Computed values

| compound | symmetry | case | theory | remark | result | observed |
|---|---|---|---|---|---|---|
| Co3Al3Si | R-3m | - | PET-OMat-S (machine-learned potential) | - | mean atomic volume 12.7 A^3/atom | - |
| KLuO2 | R-3m | - | PBEsol | - | mean atomic volume 15.1 A^3/atom | - |
| C4HAs5 | P21/c | - | r2SCAN+D3(BJ) | - | avg. 1NN shell distance (As site) 2.109 angstrom | - |
| Mg2CdHgSe4 | I-42m | - | HSEsol | - | calculated smallest direct gap 1.913 eV | - |
| Al4CO4 | Cmc21 | +0.5% uniaxial strain along [100] | v2-sregTM | - | median of the optical transition energies 9.092 eV | - |
| Hf2AuNiCu2In2 | P-4m2 | - | r²SCAN | - | density 12.13 g/cc; mean NN distance 2.757 angstrom; a 4.496 angstrom; unit-cell edge length c 6.565 angstrom; Hf-site bond length averaged over the 14 nearest neighbours 2.968 angstrom | - |
| VPtGa | Cmcm | uniaxial strain ε = -4.5% along [010] | MACE-MPA-0 (machine-learned potential) | - | mean atomic volume 14.4 A^3/atom | - |
| ZrNi2Ge3 | I4/mmm | - | PET-OMat-S (machine-learned potential) | - | ΔHf -0.48 eV/atom | - |
| rock-salt InSb | - | - | r²SCAN | without LO-TO splitting | highest Γ-point phonon frequency 101 cm^-1 | InSb (zinc blende, F-43m): highest zone-centre phonon = 180 cm⁻¹ (Raman spectroscopy) |
| Y3Pd4As4 | Immm | - | r²SCAN | - | ΔHf -1.10 eV/atom | - |
| Fe6In2SnPb3 | Imm2 | at 3 GPa | optB86b-vdW | not the ground state | magnetization M 0.99 μB/atom | - |
| MnRhNiAl | Pmmm | - | HISS | doubtful: it relaxed to a cell whose proportions differ from the given one's by over 8% | magnetization M 1.29 μB/atom | - |
| LaAsO4 | I4_1/amd | - | EV93 | doubtful | harmonic average of the effective mass of holes over crystal directions 1.880 m_e | - |
| Ag3Pd3InSb | Imm2 | -2.4% isotropic strain within the (010) plane | HSE06 | - | mean atomic volume 17.2 A^3/atom | - |
| TiGe2O6 | P-31m | - | r²SCAN | - | harmonic average of the effective mass of holes over crystal directions 1.075 m_e; G_VRH 146.3 GPa; E_Hill 366.3 GPa; second-order elastic constant C11 456.5 GPa; second-order elastic constant C12 178.7 GPa | - |
| Cr2MoVN4 | P3m1 | P3m1-type order, 4% pairs of dissimilar atoms | PET-OMat-S (machine-learned potential) | - | G_VRH 211.6 GPa; E_Hill 512.5 GPa; highest zone-center phonon frequency of the computed cell 642.8 cm^-1; energy measured from that of the P-6m2 ordering with an unlike-pair fraction of 18% 9.276 meV per atom; Poisson's ratio (Hill) 0.211; longitudinal wave velocity of the polycrystalline aggregate 8.964 km/s | - |
| Sr6IrO | P-31m | -0.8% uniaxial strain along [0001] | HISS | - | mean atomic volume 40.3 A^3/atom | - |
| SrLa2Nb2O9 | I4/mmm | - | PBE0 | - | calculated bandgap energy 3.82 eV | - |
| InAl4As4Sb | I-4m2 | at 2 GPa | HSE06 | - | threshold energy for strong absorption (10 per micrometer) 2.931 eV; reflectance R at λ = 589 nm 28.97 %; refractive index at a wavelength of 589 nm 3.330; extinction coefficient at 589 nm 0.060; refractive index at a wavelength of 193 nm 1.647; extinction coefficient at 193 nm 2.814 | - |
| VHf2Se6 | P-31m | - | r²SCAN | doubtful: it includes the strain energy of another functional's geometry | ΔHf -1.28 eV/atom | - |
| Al5MoRh4 | P4/mmm | same cell size and shape as Ti5MoRh4 | r²SCAN | - | DOS near EF (about ±0.2 eV) 0.466 states/eV per atom; spin polarisation near the Fermi level 19.32 %; G_VRH 53.93 GPa; E_Hill 142.0 GPa; second-order elastic constant C11 149.6 GPa; second-order elastic constant C12 121.5 GPa | - |
| C28H16N2 | C2/c | +2.4% shear strain between [010] and [001] | non-SCC DFTB+LJ (tight binding) | - | calculated smallest direct gap 1.888 eV | - |
| CuCoC4N4Se4 | I-4 | - | HSE06 | - | maximum atom-resolved spin moment 2.505 Bohr magnetons | - |
| InBiTa2O8 | I-4 | - | PBEsol | - | ΔHf -2.28 eV/atom | - |
| MoRh8 | I4/mmm | -2% isotropic strain within the (001) plane | r²SCAN | - | DOS near EF (about ±0.2 eV) 0.945 states/eV per atom; E(ε) − E(0) 17.08 meV per atom; direction-averaged in-plane stress σip (positive for tension) -9.842 GPa | - |
| NbPt2 | Fd-3m | - | PET-OMat-S (machine-learned potential) | without LO-TO splitting | highest Γ-point phonon frequency 288 cm^-1 | - |
| CsBrCl2 | P6_3/mmc | +3% biaxial strain parallel to (0001), zero out-of-plane strain | HSE06 | - | calculated smallest direct gap 4.002 eV | - |
| monoclinic FeNbO4 | P2/c | -2% isotropic strain within the (001) plane | LDA+U | - | magnetization M 0.83 μB/atom | - |
| FeCo2Ga | Fm-3m | - | PBEsol+DMFT | - | largest persistent d-electron local moment in the paramagnet 2.595 Bohr magnetons; max. instantaneous d moment 2.797 Bohr magnetons | - |
| In4Ga2Sb3As3 | P-4m2 | - | GAM | - | second-order elastic constant C44 29.91 GPa; Poisson's ratio (Hill) 0.233; empirical-model Hv 3.618 GPa; longitudinal wave velocity of the polycrystalline aggregate 3.685 km/s; transverse acoustic velocity vT in polycrystalline form 2.175 km/s; elastic Debye temperature θD 224.9 K | - |
| Cu2HgGeS2Te2 | Fmm2 | - | r²SCAN | - | ΔHf -0.22 eV/atom | - |
| LaMn2GeSi | I4mm | - | WC | doubtful: it includes the strain energy of another functional's geometry | ΔHf -0.52 eV/atom | - |